First-principles data

compound	symmetry	system	theory	volume [Å³/atom]	experiment
trigonal Al2As2InSb	P3m1	-	r2SCAN	26.7	-
trigonal GaInP2	P3m1	-3% isotropic strain within the (0001) plane	GFN1-xTB (tight binding)	23.1	-
K2TaVO6	Amm2	-2.25% biaxial strain in the (001) plane	PBEsol	11.9	-
ScInGa2O6	Cm	+2% biaxial strain in the (001) plane	PBEsol	12.3	-
cubic CoFe	Pm-3m	-	PBE	11.6	volume = 11.66 Å³/atom (diffraction)
monoclinic AsFe2Ga	P21	-1% isotropic strain within the (001) plane	MACE-MPA-0 (machine-learned potential)	12.7	-
cubic As4GaIn3	P-43m	-	MACE-MPA-0 (machine-learned potential)	28.2	-
orthorhombic Mo2S8WZr	Pmm2	+1% [100] uniaxial strain	optB88-vdW	19.5	-